[DFT (LDA)] NbSe2, two-dimensional crystal, under an in-plane biaxial strain of -0.75%: density of electronic states g(E) within roughly 0.2 eV on either side of the Fermi level = 0.897 states/eV per atom, elastic strain energy = 1.462 meV/atom, average in-plane stress (tensile positive) = -0.954 N/m
[r2SCANh] SnO2 (space group P3221): calculated minimum vertical band gap = 3.178 eV; vs expt.: SnO2 (P42/mnm): band gap 3.6 eV (300 K, optical)
[DFT (LDA)] BiSb3Se2Te4, two-dimensional crystal (remark: doubtful: it includes the strain energy of another functional's geometry): heat of formation = -0.1 eV/atom
[SevenNet-l3i5 (machine-learned potential)] Cr2SiO4 (space group Fddd, orthorhombic), -3% [001] uniaxial strain: elastic strain energy = 8.502 meV/atom, tension-positive uniaxial stress = -7.879 GPa
[RPBE] Ta2W3 (space group Fmmm, orthorhombic), +1% [100] uniaxial strain: density of electronic states g(E) within roughly 0.2 eV on either side of the Fermi level = 0.580 states/eV per atom
[rev-vdW-DF2] ZrMoCl4 (space group P2/m): heat of formation = -1.3 eV/atom
[DFT-PBEsol] NaNbO3 (space group Pm-3m): a-axis lattice constant = 3.942 Å, density = 4.442 g/cm3, average nearest-neighbour interatomic distance = 2.134 Å, shortest Nb–X distance (X any atom) = 1.971 Å; vs expt.: a = 3.949 Å (cubic perovskite); NaNbO3 (orthorhombic, Pbcm): density 4.55 g/cm³
[DFT-PBEsol] MoCo2 (space group Fd-3m, cubic), -1.2% biaxial strain parallel to (001): density of electronic states g(E) within roughly 0.2 eV on either side of the Fermi level = 1.681 states/eV per atom, spin polarization ratio near the Fermi energy = -16.01 %, maximum atom-resolved spin moment = 0.492 μB, average in-plane stress (tensile positive) = -5.903 GPa
[WC] tetragonal BaO2 (space group I4/mmm, tetragonal): calculated Eg = 2.0 eV
[PBE+D3(BJ)] Re2V2S7Se (space group Pm): atomic volume = 17 Å^3/atom
[optB88-vdW] HfTa4NbC6 (space group P3m1, trigonal): heat of formation = -0.8 eV/atom
[DFT (LDA)] MoSeTe (space group P-3m1, trigonal), -1.2% biaxial strain parallel to (0001): atomic volume = 21 Å^3/atom
[DFT-r2SCAN] antifluorite Na2Te: hole effective mass (harmonic mean over directions) = 0.735 m_0
[PET-OMat-S (machine-learned potential)] KLaSi4 (space group Pmmm, orthorhombic): lowest optical phonon frequency at Γ (imaginary shown as negative) = 69.72 cm⁻¹
[PET-MAD-S 1.6 (machine-learned potential)] NbTaB2 (space group P4/mmm), on the lattice of NbTaC2: bulk modulus B0 = 275 GPa
[MACE-MPA-0 (machine-learned potential)] TiTaIr4 (space group F-43m): atomic volume = 16 Å^3/atom
[DFT-PBE] CdCr2Se4 (space group Fd-3m, cubic), at the lattice parameters of ZnCr2Se4: calculated Eg = 0.2 eV; vs expt.: unstrained CdCr2Se4 (spinel, Fd-3m): optical gap 1.35 eV (190 K, optical absorption edge)
[r2SCAN0] Au5HgSbO6 (space group P-31c, trigonal) (remark: doubtful: the step to a band edge, which was taken from another method's bands, may not hold here): calculated Eg = 0.6 eV
[DFT-PBEsol] RuSi (space group Fm-3m, cubic): average vF = 3.181 10⁵ m/s, relative energy vs. the P213 polymorph = 703.9 meV/atom
[DFT-PBE] tetragonal SrSnO3 (space group I4/mcm, tetragonal) (remark: doubtful: it includes the strain energy of another functional's geometry): relative energy vs. the Pm-3m polymorph = -32.28 meV/atom
[DFT-PBE] HfTiN (space group Cmmm), +3.6% uniaxial strain along [001]: atomic volume = 14 Å^3/atom
[DFT-r2SCAN] Ag2MgHgAs2S6 (space group P1, triclinic), -1.5% [100] uniaxial strain (remark: doubtful): hole effective mass (harmonic mean over directions) = 1.097 m_0
[DFT-PBE] EuZn2Ge2 (space group I4/mmm, tetragonal) (remark: doubtful): density of electronic states g(E) within roughly 0.2 eV on either side of the Fermi level = 0.533 states/eV per atom, spin polarization ratio near the Fermi energy = 32.50 %
[vdW-DF-cx] Sc2InAl2N5 (space group R-3m, rhombohedral), ordered R-3m structure with 25% unlike-atom pairs (remark: doubtful: it includes the strain energy of another functional's geometry): energy difference ΔE with respect to the R-3m arrangement having 0% dissimilar-atom pairs = -18.40 meV/atom